Simulation summary

formula, space group, case, method, remark, result, measured
Ta2Rh, I4/mcm, on the lattice of Ta2Co, PBEsol, -, resistivity from phonons at 300 K (in the basal plane) 36.54 μΩ cm; resistivity from phonons at 300 K (along c) 34.06 μΩ cm; electron-phonon coupling constant λ 0.432; electrons' mean free path at 300 K 4.662 nm, -
YTiNbIr₂, "I4̄m2, #119", -, PBEsol, -, lowest optical phonon at the zone centre (negative if imaginary) 103.8 cm⁻¹; resistivity from phonons at 300 K (in the basal plane) 20.62 μΩ cm; resistivity from phonons at 300 K (along c) 35.95 μΩ cm; electron-phonon coupling constant λ 0.304; electrons' mean free path at 300 K 6.355 nm, -
Mg₂ZrO₄, "C2/m, #12", -, PET-OMAD-S (machine-learned potential), without LO-TO splitting, top optical phonon 698 cm⁻¹, -
NaCaLaBr6, P3, -, PBEsol, -, calculated band gap 3.25 eV, -
Cu₂Al₂TeSeS₂, "P1, #1", -, r²SCAN, -, mean electron mass 0.23 electron masses, -
TaMo₂W₃, "P4/mmm, #123", -, HSE06, -, calculated band gap 0.00 eV, -
Sc₄Rh₄Te₃S, "P4̄3m, #215", -, PET-OMat-S (machine-learned potential), -, transverse speed of sound in a polycrystal 2.740 km/s; elastic Debye temperature 335.3 K, -
Be₂SnSiAs₄, "I4̄, #82", -0.8% (110) biaxial strain, evGW0@r²SCAN, -, calculated band gap 1.33 eV, -
Li2TiF6, P-31m, -, r²SCAN, -, lowest optical phonon at the zone centre (negative if imaginary) 182.0 cm⁻¹; mean electronic relative permittivity 2.461; long-wavelength refractive index (mean over directions) 1.569; birefringence (extraordinary less ordinary index) 0.014, -
Cd₄MgS₄Se, "R3m, #160", "+2.4% (112̄0) biaxial strain, out-of-plane dimension fixed", PBEsol, without LO-TO splitting, top optical phonon 336 cm⁻¹, -
Ba₂Er₂O₅, "C2/m, #12", +1.5% (010) biaxial strain, HSE06, -, net moment 0.67 μB per atom, -
Mg₂AgAlSe₄, "I4̄2m, #121", -, r²SCAN, -, hole mass (harmonic mean over directions) 1.620 m_e, -
CoAgTe₄, "P2/m, #10", P = 1 GPa, PBEsol, without LO-TO splitting, top optical phonon 246 cm⁻¹, -
BaLaAgS₃, "Cmcm, #63", -, SevenNet-l3i5 (machine-learned potential), -, lowest optical phonon at the zone centre (negative if imaginary) 42.26 cm⁻¹, -
Mg₃Cd₂HgTe₆, "P3m1, #156", -, HSE06, without LO-TO splitting, top optical phonon 275 cm⁻¹, -
YAgGe₂S₄, "P2/m, #10", -, r²SCAN+rVV10+SOC, doubtful, mean electron mass 0.64 electron masses, -
LaAu₅, "P4/mmm, #123", -, HSE06, -, calculated band gap 0.00 eV, -
MnGaGe, P4/nmm, -2.4% uniaxial strain along [100], AM05, -, net moment 0.56 μB per atom, "unstrained MnGaGe (P4/nmm): saturation moment per atom 0.5533 μB (4.2 K, saturation magnetization)"
Na₂AlInH₈, "Amm2, #38", -, PBEsol, -, mean electronic relative permittivity 3.191; long-wavelength refractive index (mean over directions) 1.786, -
V₃Fe, "Pm3̄n, #223", -, AM05, -, density of states within about 0.2 eV of the Fermi level 0.793 states/eV per atom, -
GeSiO₄, "Cmmm, #65", +0.8% (010) biaxial strain, rigid-ion Morse (force field), -, "energy relative to the unstrained cell 2.420 meV/atom; mean in-plane stress, positive in tension 5.382 GPa", -
Hf₂TaAu, "P4/mmm, #123", -, optPBE-vdW, -, lowest optical phonon at the zone centre (negative if imaginary) 83.30 cm⁻¹, -
ZrAlN₂, "I4₁/amd, #141", -, PET-OMat-S (machine-learned potential), -, elastic constant C44 122.7 GPa; Poisson's ratio (Hill average) 0.251; longitudinal speed of sound in a polycrystal 8.649 km/s; transverse speed of sound in a polycrystal 4.988 km/s; elastic Debye temperature 750.4 K, -
Ta₄SbC₂As, "P6̄m2, #187", -, r²SCAN, -, resistivity at 300 K 38.3 μΩ cm, -